## ZrAl<sub>2</sub>N<sub>2</sub> (R-3m), in the unit cell of Sc<sub>2</sub>ZrN<sub>2</sub>
LDA results
D(E) averaged from about 0.2 eV below to about 0.2 eV above E<sub>F</sub>: 0.217 states/eV per atom

## CuAu-ordered GaInSb<sub>2</sub> (P-4m2)
PET-OMAD-S (machine-learned potential) results
directionally averaged lattice thermal conductivity κ<sub>L</sub> at 300 K: 10.76 W/m·K
in-plane (⊥ c) lattice thermal conductivity at 300 K: 11.08 W/m·K
c-axis component of the lattice thermal conductivity tensor at 300 K: 10.12 W/m·K
isotopically pure lattice thermal conductivity κ<sub>pure</sub> at 300 K, averaged over x, y and z: 10.84 W/m·K
experiment: Ga0.5In0.5Sb (alloy, F-43m): thermal conductivity = 0.053 W/(cm K) (polycrystal, 300 K)

## Al<sub>2</sub>GaPAs<sub>2</sub> (I-4m2), under uniaxial strain of +1% in the [001] direction
HSE06 results
computed E<sub>g</sub>: 2.05 eV

## Hg<sub>4</sub>MgTe<sub>5</sub> (R3m)
PET-MAD-S 1.6 (machine-learned potential) results
remark: without LO-TO splitting
ω<sub>max</sub>(Γ): 261 cm-1

## Pd<sub>5</sub>Mg (Cmmm), under 4.5 GPa
HSE06 results
computed E<sub>g</sub>: 0.00 eV

## HRhS2 (Pmn21)
PBEsol+DMFT results
highest long-lived on-site d-electron moment in the paramagnetic (PM) phase: 0.000 Bohr magnetons
highest instantaneous on-site magnetic moment of the d electrons: 1.172 Bohr magnetons

## CuAlSnSe4 (I-4), +2% biaxial strain in the (001) plane
LDA results
remark: without LO-TO splitting
ω<sub>max</sub>(Γ): 345 cm-1

## ZrTi5O6 (P-62m)
rSCAN results
remark: doubtful: it includes the strain energy of another functional's geometry
TiO–ZrO mixing energy (P-62m endmembers as reference): 26.48 meV atom⁻¹

## B20 RuGe (P213), -1% uniaxial strain along [110]
PBEsol results
remark: doubtful: the gap is so narrow that the bands may be crossed or inverted
computed lowest direct bandgap: 0.238 eV
experiment: unstrained RuGe (B20 cubic, P213): band gap = 0.15 eV (ceramic, electrical resistivity)

## Li<sub>4</sub>K<sub>2</sub>PSb (Pmm2)
HISS results
m<sub>e</sub>*: 0.31 mₑ

## K<sub>2</sub>C<sub>4</sub>N<sub>4</sub>IBr (C2/m)
AM05 results
remark: doubtful
hole eff. mass (directional harmonic avg.): 1.971 mₑ

## Sn<sub>2</sub>Ti<sub>2</sub>TeS<sub>3</sub>Se<sub>4</sub> (P1)
r2SCANh results
remark: doubtful: it includes the strain energy of another functional's geometry
TiSnS<sub>2</sub>Se<sub>2</sub>–TiSnTe<sub>2</sub>Se<sub>2</sub> mixing energy (C2 endmembers as reference): 4.202 meV atom⁻¹

## Ga<sub>2</sub>InAuLa (Imm2)
MS0 results
D(E) averaged from about 0.2 eV below to about 0.2 eV above E<sub>F</sub>: 0.263 states/eV per atom

## rock-salt hafnium mononitride (Fm-3m), shear strain of +5.4% between the [110] and [001] directions
optB88-vdW results
D(E) averaged from about 0.2 eV below to about 0.2 eV above E<sub>F</sub>: 0.294 states/eV per atom
avg. Fermi velocity v<sub>F</sub>: 10.81 10⁵ m/s
shear stress: 6.491 GPa

## manganese monoxide (Cmc2<sub>1</sub>), ε<sub>biax</sub> = -2% in the (001) plane
r2SCAN0 results
computed E<sub>g</sub>: 3.05 eV
experiment: unstrained MnO (Fm-3m): band gap = 3.7 eV

## AuLuO<sub>2</sub> (P6<sub>3</sub>/mmc)
PBE0+SOC results
computed lowest direct bandgap: 3.942 eV

## Zn2C (P-3m1)
HSE06 results
frequency of the lowest Γ-point optical mode (negative values denote imaginary frequencies): 168.3 cm-1

## VTa<sub>2</sub>HfC<sub>2</sub> (Pm), in the unit cell of TiTa<sub>2</sub>VC<sub>2</sub>
r2SCAN results
mean NN distance: 2.099 Å
average of the 3 shortest interatomic distances from the Hf site: 2.219 Å

## PbBe<sub>2</sub>S<sub>3</sub> (P-3m1)
r2SCAN results
computed E<sub>g</sub>: 0.00 eV

## GaYF<sub>6</sub> (Fm-3m)
LDA results
average volume per atom: 16.2 Å^3/atom

## BaSrAg₂P₂ (P3̄m1, trigonal)
r2SCANh results
computed lowest direct bandgap: 1.198 eV

## HgNa<sub>3</sub>F<sub>6</sub> (R3)
SevenNet-l3i5 (machine-learned potential) results
frequency of the lowest Γ-point optical mode (negative values denote imaginary frequencies): 113.5 cm-1

## Al<sub>6</sub>Rh<sub>4</sub>NbTa (I4/mmm)
rev-vdW-DF2 results
D(E) averaged from about 0.4 eV below to about 0.4 eV above E<sub>F</sub>: 0.377 states/eV per atom

## TiAg<sub>2</sub>Se<sub>3</sub> (Imm2)
r2SCAN results
frequency of the lowest Γ-point optical mode (negative values denote imaginary frequencies): 30.83 cm-1